Simulation summary

[GGA-PBEsol] orthorhombic Zn2Hg3SeTe4(010) surface (Imm2), d_slab = 4.4 Å: E_vac − E_VBM = 4.97 eV
[GGA-PBEsol] orthorhombic Zn4Ir8TiZrHf2 (Imm2): formation energy per atom = -0.59 eV per atom
[GGA-PBEsol] monoclinic KBr2(010) surface (C2/m), d_slab = 4.9 Å: computed min. direct gap = 2.366 eV
[HSE12s] tetragonal NbZrN(100) surface (P4/nmm), d_slab = 9.9 Å: workfunction = 3.15 eV
[HSE] MAX-phase GaTa2C, gallium-site bismuth (Bi(Ga)), 1/8 substitution: density of states within about 0.4 eV of the Fermi energy = 0.320 states/eV per atom
[GGA-PBEsol] RhPtGe (F-43m): volume per atom = 15.7 Å³/atom
[rVV10] triclinic AsNbO4 (P-1): volume per atom = 13.7 Å³/atom
[r2SCAN+D3(BJ)] monoclinic Sb3AsS6 (P21/m): effective mass of electrons = 0.33 m0
[r²SCAN] monoclinic Cd4MgSe2Te3(010) surface (Cm), d_slab = 8.9 Å: E_vac − E_VBM = 5.84 eV
[GGA-PBEsol] tetragonal germanium(IV) sulfide (I-42d), germanium-site manganese (Mn(Ge)), 1/10 substitution: ΔE_sub = 0.83 eV
[HSE] Rb2CdZn2O4 (C2/m), neutral O interstitial, 36-atom cell: computed largest energy gap near the Fermi level = 2.733 eV, computed ε(lowest unoccupied) − ε(highest occupied) = 2.733 eV
[GGA-PBEsol] orthorhombic Zn2AgPd8(001) surface (Immm), d_slab = 11.9 Å: density of states within about 0.2 eV of the Fermi energy = 0.995 states/eV per atom
[MACE-MPA-0 (machine-learned potential)] Sc4NS (C2/m), Br substituting for S, 1 in 6: ΔE_sub = 2.50 eV
[LDA] tetragonal Hf4Si4TeS3 (I4mm): computed bandgap = 0.00 eV
[LDA] trigonal PtNi(11-20) surface (P3m1), d_slab = 5.3 Å (remark: doubtful: it includes the strain energy of another functional's geometry): surface energy γ = 2.84 J/m^2
[GGA-PBEsol] tetragonal CoTa4Si (I422), neutral antisite tantalum on the silicon sublattice (Ta(Si)), 24-atom host supercell: density of states within about 0.4 eV of the Fermi energy = 0.846 states/eV per atom
[LDA] nickel disulphide, nickel-site iridium (Ir(Ni)) in a sheet, 1/8 substitution (remark: doubtful: it includes the strain energy of another functional's geometry): ΔE_sub = 1.26 eV
[r2SCAN+SOC] monoclinic Rh2Cs2Se3S (Cm) (remark: doubtful): hole effective mass (harmonic mean over directions) = 0.979 m0
[GGA-PBEsol] rock-salt gallium(III) nitride: computed largest energy gap near the Fermi level = 0.541 eV, computed ε(lowest unoccupied) − ε(highest occupied) = 0.541 eV [expt.: GaN (phase not stated): band gap = 3.4 eV (direct, approximate)]
[r²SCAN] orthorhombic strontium pyroniobate (Cmc21): volume per atom = 13.9 Å³/atom [expt.: volume = 13.58 Å³/atom (diffraction)]
[LDA] Ba3SrBi2S (Immm) (remark: doubtful): hole effective mass (harmonic mean over directions) = 0.417 m0
[LDA] tetragonal AuBa2Te2F2 (P-4m2): density of states within about 0.4 eV of the Fermi energy = 0.444 states/eV per atom
[r²SCAN] LaYBiTe (R3m), Se substituting for Te, 1 in 7: ΔE_sub = -0.61 eV
[BLYP] tetragonal AlInMg6 (P4/mmm), magnesium-site manganese (Mn(Mg)) (next to 4 In and 8 Mg), 1/24 substitution (remark: doubtful: it includes the strain energy of another functional's geometry): ΔE_sub = 0.59 eV
[r²SCAN] SrCa3Hf4O12 (Pm), In substituting for Ca (site 2 of 3), 1 in 6: total spin moment per cell = 1 μ_B, highest spin moment of any atom = 0.232 μ_B
[GAM] Hf6PtSe2 (P31m), S substituting for Se, 1 in 12 (remark: doubtful: it includes the strain energy of another functional's geometry): ΔE_sub = -0.09 eV
[r²SCAN] monoclinic Cu4NiCo(010) surface (Cm), d_slab = 7.4 Å: total magnetic moment per atom = 0.40 μ_B/atom
[PET-OMat-S (machine-learned potential)] Mg4IrPtAl2 (P-6m2) (remark: without LO-TO splitting): ω_max(Γ) = 342 cm⁻¹
[GGA-PBEsol] tetragonal VTi2C3(100) surface (I4/mmm), d_slab = 9.0 Å: surface energy γ = 3.69 J/m^2
[rVV10] tetragonal In3Pt12Mo (P4/mmm): density of states within about 0.4 eV of the Fermi energy = 0.671 states/eV per atom
[HSE] layered perovskite distrontium titanate(100) surface, d_slab = 9.7 Å: EA = 1.46 eV
[HSE] hexagonal dimagnesium germanide(10-10) surface (P-62m), d_slab = 6.2 Å: workfunction = 3.97 eV